With r²SCAN+rVV10, we obtain for URuSb2 (P4/nmm) a largest atomic magnetic moment of 2.24 μB, a magnetic polarization J of 0.00 T, a magnitude of the spin polarization at the Fermi level of 0.00 % and an energy change from FM to the most stable non-FM ordering of -52 meV per magnetic atom.
With r2SCAN meta-GGA, we obtain for a silver interstitial (Ag_{i}) in Ti3SiN (No. 63) an effective volume of one added silver atom of 25.8 Å3 and a difference in total cell magnetic moment (with minus without one interstitial Ag atom) of 0.00 μB.
Experimentally, BaSnO3 (Pm-3m) has an ionisation energy of 7.01 eV and an electron affinity of 3.91 eV. Calculations on a (100) slab of cubic barium metastannate (No. 221) (against: InP) with r2SCAN meta-GGA (remark: from the mean of two faces 2.0 eV apart) yield an IE (semilocal DFT) of 5.00 eV and a χ (semilocal DFT) of 3.44 eV.
Calculations on the (201) surface of Mo2FeB2 (P4/mbm) with r2SCAN meta-GGA (remark: on (201), nearest to Mo) yield a r2SCAN activation energy for dissociation of adsorbed H2O of 0.77 eV and an ETS for H2O dissociation in r2SCAN of -0.073 eV.
With r2SCAN meta-GGA, we obtain for Y4HfN4 (I4/m) an equilibrium crystal shape (ECS) elongation of 1, a flatness of the equilibrium crystal shape of 1.17, a proportion of the equilibrium particle surface occupied by the dominant facet type of 51 %, a weighted surface energy of the Wulff shape of 1.26 J m-2, an energy of formation of a 5 nm nanocrystal of -1.513 eV/atom and a degree of sphericity of the equilibrium crystal habit of 0.88.
With r2SCAN meta-GGA, we obtain for a neutral oxygen vacancy (V_{O}) in SrZn(CO3)2 (No. 148) (O-rich growth conditions) a defect formation enthalpy ΔHf of 4.4 eV.
Measurements on AgAlS2 (I-42d) find a band gap of 3.13 eV (single crystal, room-temperature gap). Calculations on chalcopyrite AgAlS2 (I-42d) with evGW0 from r²SCAN yield a minimum direct band gap (evGW0) of 3.64 eV.
With HSE06+D3, we obtain for KNaTe (No. 62) a net spin moment of 0.0 μB/atom.
Calculations on a (001) slab of Sc2BiO (No. 129) with r2SCAN meta-GGA yield an adsorption energy of intact H2 (r²SCAN) of -0.17 eV.
With r²SCAN+rVV10, we obtain for BaGaAlSe4 (No. 125) (remark: no self-trapped carrier was found) a hole self-trapping energy of 0.00 eV.
With DFT (PBEsol), we obtain for a (013) slab of La3Ni4Si4 (No. 71) (spin-unpolarized) a surface energy per unit area of 1.4 J m-2.
Calculations on Nb4GaAlC2 (No. 187) with r2SCAN meta-GGA yield a cell volume per atom of 14 Å³/atom.